2H-CuGaO2 (P63/mmc), +1% biaxial strain in the (0001) plane / HSE06+D3(BJ)-ATM / computed direct band gap 3.425 eV [observed: unstrained CuGaO2 (Pna21): band gap 1.47 eV (powder, diffuse reflectance absorption edge)]
TiSn₂Pb₃O₉ (Pm, No. 6), +1.6% biaxial strain parallel to (001) / HSE03 / computed direct band gap 2.803 eV
ZnGeO₂ (C2/m, No. 12) / PBE0@PBE / computed direct band gap 3.196 eV
B3 aluminum antimonide / GGA-PBE / computed direct band gap 1.487 eV [observed: smallest direct gap 2.22 eV (zincblende)]
PdSeS (Pca21), +0.75% biaxial strain in the (001) plane / LAK (remark: doubtful: the gap is so narrow that the bands may be crossed or inverted) / computed direct band gap 0.809 eV [observed: unstrained PdSeS (alloy, Pbca): band gap 0.65 eV]
KSbSe₂ (P2/c, No. 13), +4.5% [001] uniaxial strain / HSE06@PBE / computed direct band gap 1.897 eV
Mg₄Cd₃S₄Se₃ (R3m, No. 160), +1.2% biaxial strain parallel to (11-20) / DFT-LDA / computed direct band gap 1.132 eV
Sn₂KCsBr₆ (P4/mmm, No. 123) / HSE06@PBE / computed direct band gap 0.878 eV
defect chalcopyrite cadmium indium telluride / GGA-PBE / computed direct band gap 0.895 eV [observed: smallest direct gap 1.25 eV (293 K, unpolarized, optical absorption)]
Zr₃Si₃N₈ (R3, No. 146) / HSE06@PBE / computed direct band gap 3.789 eV
ordered Ge₀.₅Si₀.₅C (P3m1, No. 156), +3.6% biaxial strain parallel to (11-20) / GW (G0W0@PBE) / computed direct band gap 4.093 eV
SiSn (R-3m) / HSE06@PBE / computed direct band gap 1.012 eV